{"formula": "ZrSe2", "sg": "R-3m", "lab value": "ZrSe2 (P-3m1): smallest direct gap = 1.61 eV", "xc": "HSE", "calculated E_g (direct) [eV]": 1.83}